First-principles data

## cubic aluminum nitride (space group F-43m, cubic)
DFT (LDA) results
volume per atom: 10.3 A^3/atom
experiment: AlN (P63mc): volume = 10.43 Å³/atom (diffraction)